First-principles data

crystal, space group, case, theory, remark, highest zone-center phonon frequency [cm⁻¹], measured
rhombohedral BiCsF6, R-3, ε_biax = +1% in the (0001) plane, DFT (PBE), without LO-TO splitting, 510, -
zinc blende BN, -, -, DFT (PBEsol), without LO-TO splitting, 1047, "highest zone-centre phonon = 1056 cm⁻¹ (zinc blende (cubic), Raman scattering)"